Simulation summary

formula & space group & system & theory & remark & highest optical phonon frequency at Γ [cm⁻¹] & observed \\
\hline
CdS & F$\bar{4}$3m, cubic & in the unit cell of CdSe & DFT-PBE & without LO-TO splitting & 166 & unstrained CdS (P63mc): zone-centre TO phonon = 6.9 THz \\
α-PbO2 & Pbcn & -1% biaxial strain in the (100) plane & PET-OMAD-S+D3(BJ) (machine-learned potential) & without LO-TO splitting & 604 & unstrained PbO2 (P42/mnm): highest zone-centre phonon = 653 cm⁻¹ (Raman) \\
AlSb & F-43m & - & DFT-PBE & without LO-TO splitting & 304 & highest zone-centre phonon = 319 cm⁻¹ (infrared reststrahlen reflectivity) \\
Al2PAs & R3m & - & DFT-PBE & without LO-TO splitting & 432 & - \\